Computed values

Formula	Symmetry	System	Functional	Result	experiment
Li8 O8 Pb1 Sn1	Amm2, no. 38	-	evGW0@PBEsol	theoretical lowest direct band-gap energy E$_{dir}$ 4.146 eV	-
Hf2FePdP2	P-4m2	-	LDA	theoretical lowest direct band-gap energy E$_{dir}$ 1.365 eV	-
Ca1 Na2 Se2	P$\bar{3}$m1, no. 164	-	PBEsol+D3(BJ)	theoretical lowest direct band-gap energy E$_{dir}$ 2.355 eV	-
Nb1 Se4 Y1	C2/c, no. 15	-	HSE06	theoretical lowest direct band-gap energy E$_{dir}$ 0.706 eV	-
As2 Ca4 Cd1 Mg1 P2	Cm, no. 8	-0.5% biaxial strain in the (001) plane	HSE06	theoretical lowest direct band-gap energy E$_{dir}$ 2.086 eV; strain energy per atom 0.479 meV per atom; average of the two in-plane principal stresses (tension taken as positive) -0.548 GPa	-
H1 Na1 Te1	P4/nmm, no. 129	-	LDA (VWN)	theoretical lowest direct band-gap energy E$_{dir}$ 2.003 eV	-
Sr3MgO4	Pm-3m	-	evGW@r2SCAN	theoretical lowest direct band-gap energy E$_{dir}$ 4.655 eV	-
SrCaTi2N4	P4mm	-	HSE06	theoretical lowest direct band-gap energy E$_{dir}$ 1.969 eV	-
Al1 In3 P3 Sb1	Pm, no. 6	-	r²SCAN	theoretical lowest direct band-gap energy E$_{dir}$ 0.227 eV	-
Ge1 I4	I$\bar{4}$2m, no. 121	at 6 GPa	TASK	theoretical lowest direct band-gap energy E$_{dir}$ 2.020 eV	-
GaBSi4As2	I-4	-	HSE06	theoretical lowest direct band-gap energy E$_{dir}$ 0.636 eV	-
I2 Pb3 Se1 Te1	Cm, no. 8	-	r²SCAN	theoretical lowest direct band-gap energy E$_{dir}$ 1.601 eV	-
6H hexagonal perovskite Ba$_3$SrTa$_2$O$_9$	-	+2.4% biaxial strain in the (0001) plane	HSE06	theoretical lowest direct band-gap energy E$_{dir}$ 5.587 eV; strain energy per atom 9.733 meV per atom; average of the two in-plane principal stresses (tension taken as positive) 3.881 GPa	-
As4 Hf2 Ni4 Zr1	I$\bar{4}$2m, no. 121	on the lattice of Hf2ZrNi4Sb4	PBEsol	theoretical lowest direct band-gap energy E$_{dir}$ 0.829 eV	-
Hg3 Mg1 S2 Se2	R3m, no. 160	-1% biaxial strain in the (0001) plane	HSE06	theoretical lowest direct band-gap energy E$_{dir}$ 0.511 eV	-
ordered Sr$_{0.5}$Ca$_{0.5}$O	P$\bar{3}$m1, no. 164	-	MGGAC	theoretical lowest direct band-gap energy E$_{dir}$ 3.986 eV	-
Be1 N2 Si1	Pca2$_1$, no. 29	-	HSE06@PBE	theoretical lowest direct band-gap energy E$_{dir}$ 6.138 eV	-
LiNaAl2Se4	I-42m	on the lattice of LiAgAl2Se4	HSE06	theoretical lowest direct band-gap energy E$_{dir}$ 3.140 eV	-
COS	R3m	at 2 GPa	HISS	theoretical lowest direct band-gap energy E$_{dir}$ 6.571 eV	-
chalcopyrite CuGaS$_2$	I$\bar{4}$2d, no. 122	-3% uniaxial strain along [110], other dimensions held	PBEsol+D3	theoretical lowest direct band-gap energy E$_{dir}$ 0.881 eV	unstrained CuGaS2 (chalcopyrite, I-42d): band gap 2.4 eV
Cd1 Se4 Te2 Zn5	P31m, no. 157	-	r2SCANh	theoretical lowest direct band-gap energy E$_{dir}$ 1.936 eV	-
Ba3 O9 Ti2 Zr1	Amm2, no. 38	+1% biaxial strain in the (001) plane	GW (G₀W₀@r2SCAN)	theoretical lowest direct band-gap energy E$_{dir}$ 3.687 eV	-
C20H14S2	P21/c	at 2 GPa	rVV10	theoretical lowest direct band-gap energy E$_{dir}$ 0.889 eV	-
9R-ZnS	R3m, no. 160	-	M05	theoretical lowest direct band-gap energy E$_{dir}$ 4.241 eV	ZnS (zinc blende, F-43m): band gap 3.68 eV (direct, bulk)